| Crystal | Space group | System | Functional | Remark | Result | lab value |
|---|---|---|---|---|---|---|
| 2H-NbS2 | P63/mmc | - | GFN1-xTB (tight binding) | doubtful: it relaxed to a cell whose proportions differ from the given one's by over 8% | cell volume per atom 16.3 A^3/atom | - |
| MgCu2ZnO4 | #25 | - | rev-vdW-DF2 | - | N(E) within ~0.2 eV of E_F 0.335 states/eV per atom; DOS spin polarization near E_F -9.23 %; maximum spin magnetic moment on a single atom 0.307 μB | - |
| wolframite InTaO4 | #13 | biaxial ε_∥ = -1%, (010) plane | DD-RSH-CAM | - | calculated minimum direct band gap 6.547 eV; median ħω of optical transitions 11.19 eV | - |
| MnP-type VS | - | biaxial ε_∥ = -1.6%, (010) plane | r2SCAN | - | cell volume per atom 13.3 A^3/atom | unstrained VS (Pnma): volume 14.11 Å³/atom (diffraction) |